First-principles data

L12 ZrPt3 / OFR2 / volume per atom 16.1 Å3/atom [measured: volume = 15.88 Å³/atom (diffraction)]
W3Si2 (P4/mbm), -1% biaxial strain in the (001) plane / PBEsol / volume per atom 14.1 Å3/atom
PbS3 (P21/m), at 3 GPa / rev-vdW-DF2 / volume per atom 22.6 Å3/atom
platinum ditelluride (P21/c) / optB88-vdW / volume per atom 26.7 Å3/atom [measured: PtTe2 (P-3m1): volume = 24.43 Å³/atom (diffraction)]
Ba3SrFe2Se9 (P3m1), at 1.5 GPa / HSE12s (remark: not the ground state) / volume per atom 28.7 Å3/atom
Zr2Sn (P63/mmc) / LDA / volume per atom 21.0 Å3/atom
Cd2HgSe2Te (P3m1) / PBEsol / volume per atom 30.4 Å3/atom
Ba2YInAg2S2Se4 (C2/m), +0.75% uniaxial strain along [100] / PBEsol / volume per atom 24.7 Å3/atom
pyrochlore Lu2Pt2O7, -1.2% biaxial strain in the (111) plane / PET-OMAD-S (machine-learned potential) / volume per atom 11.4 Å3/atom
Fe5Pt6Co (Cmmm) / PET-OMat-S (machine-learned potential) / volume per atom 13.9 Å3/atom
CrPt6Bi (P4/mmm) / LDA / volume per atom 15.5 Å3/atom
C3H8ClNO4 (P21/c), at 4 GPa / SCAN+rVV10 / volume per atom 7.6 Å3/atom [measured: C3H8ClNO4 (P21/c) at ambient pressure: volume = 9.71 Å³/atom (293 K, diffraction)]